Task: estimate the DFT (r2SCAN) result for Ga6P5As in P3m1 (+6.75% shear strain between [0001] and [1-100]).
Answer: static dielectric constant 11.5

Task: estimate the SevenNet-l3i5 (machine-learned potential) result for Au4MgGe in P-6m2 (remark: without LO-TO splitting).
Answer: highest-frequency Γ mode without LO–TO splitting 237 cm⁻¹

Task: estimate the DFT (PBE) result for KBa4Sb3O in I4/mcm (ε_biax = -0.75% in the (010) plane).
Answer: strain energy per atom 0.680 meV/atom and average in-plane stress (tensile positive) -0.389 GPa

Task: estimate the HSEsol result for PbSn4S2Te3 in I4mm.
Answer: calculated smallest direct gap 0.320 eV

Q: What does AM05 give for CaBi2SnO6 in R-3 (ε_biax = +1.5% in the (0001) plane)?
A: The strain energy per atom is 3.866 meV/atom and the average in-plane stress (tensile positive) is 2.909 GPa.

Q: What does DFT (PBE) give for Al in Fm-3m (at 6 GPa)?
A: The D(E) averaged from about 0.2 eV below to about 0.2 eV above EF is 0.367 states/eV per atom and the ⟨vF⟩ is 14.68 10⁵ m/s.

Q: What does PET-MAD-S 1.6 (machine-learned potential) give for NbWTi2O8 in Imm2 (-1% uniaxial strain along [010])?
A: The volume per atom is 10.9 Å3/atom.

Task: estimate the DFT (r2SCAN) result for W4Ag3 in Fmm2 (-4.5% uniaxial strain along [001], other dimensions held).
Answer: average nearest-neighbour interatomic distance 2.699 Å, shortest center-to-vertex distance in the Ag coordination polyhedron 2.718 Å and longest Ag–X distance (X = first-shell neighbor) 3.184 Å

Q: What does DFT (r2SCAN) give for ZrSnO4 in C2 (+0.5% biaxial strain in the (001) plane)?
A: The volume per atom is 24.9 Å3/atom.

Q: What does DFT (PBE) give for ordered Ba0.5Sr0.5TiO3 in Amm2?
A: The volume per atom is 13.0 Å3/atom.

Q: What does LDA (VWN) give for 3R-MoSe2 in R3m (ε_biax = +1.5% in the (0001) plane)?
A: The effective mass of electrons is 0.62 m0.
In experiments on MoSe2 (1H monolayer, P63/mmc), the electron mass is 0.8 m_e (monolayer, temperature dependence of Shubnikov-de Haas oscillation amplitude).

Q: What does PBE+U give for Na2Li3VO5 in C2/c?
A: The volume per atom is 11.5 Å3/atom.

Task: estimate the r2SCAN+rVV10 result for WSTe in R3m (+0.5% biaxial strain in the (0001) plane).
Answer: volume per atom 21.7 Å3/atom

Q: What does SCAN give for W in Im-3m?
A: The B0 is 329 GPa.
In experiments on it, the bulk modulus is 308 GPa (bcc).

Q: What does Vashishta (force field) give for wurtzite InP in P63mc (-2% biaxial strain in the (11-20) plane)?
A: The strain energy per atom is 6.969 meV/atom and the average in-plane stress (tensile positive) is -2.052 GPa.

Q: What does hybrid DFT (HSE06) give for YTiO3 in R3c?
A: The maximum local spin moment is 0.654 μB.
Experiment gives YTiO3 (Pnma) an ordered moment of 0.77 μB (powder, for Ti, low temperature, neutron diffraction).

Q: What does DFT (PBE) give for Fe3Co3Ni4 in P4mm (uniaxial strain ∥ [001]: +2%)?
A: The D(E) averaged from about 0.2 eV below to about 0.2 eV above EF is 0.827 states/eV per atom, the spin polarization P close to the Fermi level is -57.94 %, the maximum local spin moment is 2.653 μB, the strain energy per atom is 2.766 meV/atom and the axial stress under uniaxial loading (tensile positive) is 3.870 GPa.

Q: What does PBE+D4 give for BaInO2I in Cmcm?
A: The volume per atom is 26.1 Å3/atom.

Q: What does rev-vdW-DF2 give for WSSe in P-3m1 (P-3m1 ordering, 10% unlike pairs)?
A: The ΔE relative to the P3m1 configuration is -0.207 meV/atom.

Q: What does DFT (PBEsol) give for CaB2SnO6 in R-3 (at 3 GPa)?
A: The effective mass of electrons is 0.70 m0.

Q: What does PBE+U give for MnSiN2 in Pna21 (+4.5% shear strain between [100] and [001])?
A: The maximum local spin moment is 4.459 μB.

Task: estimate the DFT (PBEsol) result for a nanosheet of ordered MoS1.5Te0.5.
Answer: effective mass of electrons 0.70 m0

Task: estimate the DFT (PBEsol) result for a nanosheet of GeSe (uniaxial strain of +1% in the sheet plane, transverse to the shortest primitive vector).
Answer: E_vac − E_VBM 4.29 eV

Task: estimate the DFT (PBEsol) result for greenockite (CdS) (ε_biax = +1.2% in the (11-20) plane).
Answer: lattice constant a 4.154 Å, lattice constant c 6.801 Å, ρ 4.783 g/cm^3, average nearest-neighbour interatomic distance 2.532 Å, shortest center-to-vertex distance in the Cd coordination polyhedron 2.532 Å and longest Cd–X distance (X = first-shell neighbor) 2.542 Å
In the lab, unstrained CdS (hexagonal, P63mc) shows a density of 4.82 g/cm³ (298 K). In the lab, unstrained CdS (wurtzite, P63mc) shows a = 4.14, c = 6.75 Å.